zinc monoxide (ZnO) in F-43m, #216 by HSE06@PBE -> theoretical band gap 2.40 eV; vs experiment: band gap 3.27 eV (zinc blende)
C8Si5Zr3 in P3m1, #156, uniaxially strained by +2% along [0001] by r2SCAN -> theoretical band gap 0.97 eV
TaFeSb in F-43m, on the lattice of VFeSb by PBE -> theoretical band gap 0.89 eV; vs experiment: unstrained TaFeSb (F-43m): band gap 0.53 eV (room-temperature FTIR reflectance)
W2O3Se3 in Cmm2 by HSEsol -> theoretical band gap 0.00 eV
AuInS2 in P3m1, #156 by PBEsol -> theoretical band gap 0.00 eV
BS4V in Cmmm, #65, pressure: 15 GPa by PBE -> theoretical band gap 0.00 eV
Li2NbO6Ta in C2, #5, (100) in-plane biaxial strain of +2%, no out-of-plane cell relaxation by HSE06@PBE -> theoretical band gap 5.80 eV
MoS4Ta in P-6m2, #187, +1% isotropic strain within the (0001) plane by optB88-vdW -> theoretical band gap 0.00 eV
ordered Sc0.75In0.25N in Pm-3m, #221 by B3LYP -> theoretical band gap 1.96 eV
ordered In2S1.5Te1.5 in Cm, #8 by PBE+D3(BJ) (remark: doubtful: the gap is so narrow that the bands may be crossed or inverted) -> theoretical band gap 0.05 eV
La2YLuO6 in Pm by PBE -> theoretical band gap 3.98 eV
CaIn2Si2 in P4mm, +1% biaxial strain in the (001) plane by PBE -> theoretical band gap 0.00 eV
ordered RbCl0.8I0.2 in P4/mmm, #123, pressure: 1.5 GPa by GW (G0W0 from PBEsol) -> theoretical band gap 6.41 eV
C2N3Ta5 in R-3m, #166, pressure: 8 GPa by LDA -> theoretical band gap 0.00 eV
Cd3Ga5 in Pmm2 by LDA (VWN) -> theoretical band gap 0.00 eV
LaNbSe4 in P-4m2, #115, pressure: 3 GPa by PBEsol -> theoretical band gap 0.00 eV